CsV₃O(PO₄)(P₂O₇)₂ (space group #8) by r²SCAN+U shifted to the HSE06 gap → calculated absorption edge offset above Eg 0.21 eV, energy at which direct absorption first reaches 10 per micrometre 2.68 eV, α at 589 nm (direct transitions only) 0.00 per μm, limiting efficiency of a 0.5-micrometre-thick solar cell based on the direct absorption spectrum 8.6 %
Cs₃Rb₅H₈ (space group #166) by r²SCAN+rVV10 → volume per atom 28.1 A^3/atom
La₂GaSi₃ (space group #44) by DFT-r2SCAN → unscreened free-carrier plasma energy ħω_p 4.27 eV, unscreened plasma energy (minimum over polarisation directions) 3.77 eV, lowest plasmon energy 14.14 eV, LSPR quality factor −ε′/ε″ (λ = 633 nm) 0.03, solar absorptivity of the opaque material 43 %, visible transmittance T_vis at a film thickness of 10 nm 29 %
C₁₀H₂₀CuN₂O₆ (space group #14) by r²SCAN+rVV10 → mean Bader atomic volume of nitrogen 12.4 Å³, mean Bader atomic volume of hydrogen 5.9 Å³, mean Bader atomic volume of copper 9.9 Å³, mean Bader atomic volume of carbon 7.2 Å³, mean Bader atomic volume of oxygen 16.0 Å³
NaCaF4 (space group C2/m) by r²SCAN shifted to the HSE06 gap → calculated absorption edge offset above Eg 0.10 eV, energy at which direct absorption first reaches 10 per micrometre 2.74 eV, α at 589 nm (direct transitions only) 0.00 per μm, limiting efficiency of a 0.5-micrometre-thick solar cell based on the direct absorption spectrum 8.5 %
CsRb2Ag3P2 (space group R-3m) by r²SCAN+rVV10 → basal-plane hole effective mass 0.80 m_0, c-axis hole effective mass 1.3 m_0
Rh₅Pt₁₂Ag (space group #12) by DFT-r2SCAN → total magnetic moment per atom 0.52 μ_B/atom
Sc₂Ti₂O₅Se₂ (space group #139) by DFT-r2SCAN → second-order elastic constant C11 209 GPa, second-order elastic constant C12 32.4 GPa, second-order elastic constant C13 23.0 GPa, second-order elastic constant C33 25.6 GPa, second-order elastic constant C44 23.9 GPa, second-order elastic constant C66 84.6 GPa
KHg₂Br₅ (space group #11) by r²SCAN+rVV10 → Vzz at the K nucleus 0.71 ×10²¹ V/m², asymmetry parameter of the electric field gradient at K 0.17, absolute value of eQV_zz/h at the potassium nucleus 1.04 MHz, highest K NQR frequency 0.520 MHz
zircon-type EuVO₄ by DFT-r2SCAN → shear elastic modulus 45.9 GPa, E-modulus 123 GPa, lateral contraction ratio ν 0.34, density 5.31 g/cm3, bulk modulus B 121 GPa, universal elastic anisotropy index 3.3 [experimental value: bulk modulus 119 GPa (powder, high-pressure X-ray diffraction in methanol-ethanol-water)]
C11H14N2O2 (space group C2/c) by r²SCAN+rVV10 → per-atom electron population of the occupied N(2p) states 3.5, barycentre of the filled part of the N 2p band referenced to the valence band edge Ev -2.77 eV
Ca₃Au₄Ga₄ (space group #71) by DFT-r2SCAN → real part of the dielectric constant at a wavelength of 633 nm -7.4, imaginary part of the dielectric function at 633 nm 14
PbS (space group #194) by r²SCAN+rVV10 → in-plane (ab) electron effective mass 0.25 m_0, electron effective mass along the c axis 0.16 m_0 [experimental value: PbS (Fm-3m): electron mass 0.1 m_e; PbS (halite, Fm-3m): electron mass 0.16 m_e]
K₂Hg₃IrO₆ (space group #12) by DFT-r2SCAN → ΔHf -0.82 eV per atom
C16H11FeNO5S2 (space group P-1), 57Fe Mössbauer spectrum by r²SCAN+rVV10 → Fe Mössbauer isomer shift with respect to α-iron -0.24 mm/s, ΔEQ(Fe) 1.12 mm/s, Vzz at the Fe nucleus 6.35 ×10²¹ V/m², asymmetry parameter of the electric field gradient at Fe 0.62
CrTa3S6 (space group P6322) by DFT-r2SCAN → saturation magnetisation μ_0M_s 0.20 T, spin polarization P at the Fermi energy 87 % [experimental value: saturation moment per atom 0.28 μB (magnetometry)]
Mg₃NiO₄ (space group #221) by r²SCAN+U → mean Bader atomic volume of magnesium 4.4 Å³, mean Bader atomic volume of nickel 8.7 Å³, mean Bader atomic volume of oxygen 13.0 Å³
BaGaSn₂ (space group #11) by DFT-r2SCAN → mean imaginary dielectric constant ε₂ due to interband transitions at wavelengths of 800 to 2500 nm 19
VPd3Cu2 (space group P4/mmm) by DFT-r2SCAN → Vzz at the V nucleus 2.90 ×10²¹ V/m², asymmetry parameter of the electric field gradient at V 0.30, absolute value of eQV_zz/h at the vanadium nucleus 3.65 MHz, highest V NQR frequency 0.775 MHz, Vzz at the Cu nucleus -0.61 ×10²¹ V/m², asymmetry parameter of the electric field gradient at Cu 0.80
C₈H₅NO (space group #14) by r²SCAN+rVV10 shifted to the HSE06 gap → energy at which direct absorption first reaches 1 per micrometre 3.98 eV, calculated absorption edge offset above Eg 0.08 eV, energy at which direct absorption first reaches 10 per micrometre 4.28 eV, α at 589 nm (direct transitions only) 0.00 per μm, limiting efficiency of a 0.5-micrometre-thick solar cell based on the direct absorption spectrum 0.0 %
ScNi₃Ga₂ (space group #191) by DFT-r2SCAN → mean Bader atomic volume of scandium 11.7 Å³, mean Bader atomic volume of nickel 14.6 Å³, mean Bader atomic volume of gallium 13.8 Å³
Na₃YPu₂Te₆ (space group #12) by r²SCAN+rVV10 → size of the spin moment per plutonium atom with spin-orbit interaction included 4.79 Bohr magnetons
Ta2GaB (space group P63/mmc) by DFT-r2SCAN → product of resistivity and electron mean free path along the least favourable axis 23.8 ×10⁻¹⁶ Ω m²
Cu₃PSe₃S (space group #8) by DFT-HSE06 → calculated minimum direct energy gap 1.26 eV, calculated SOC-corrected band gap 1.11 eV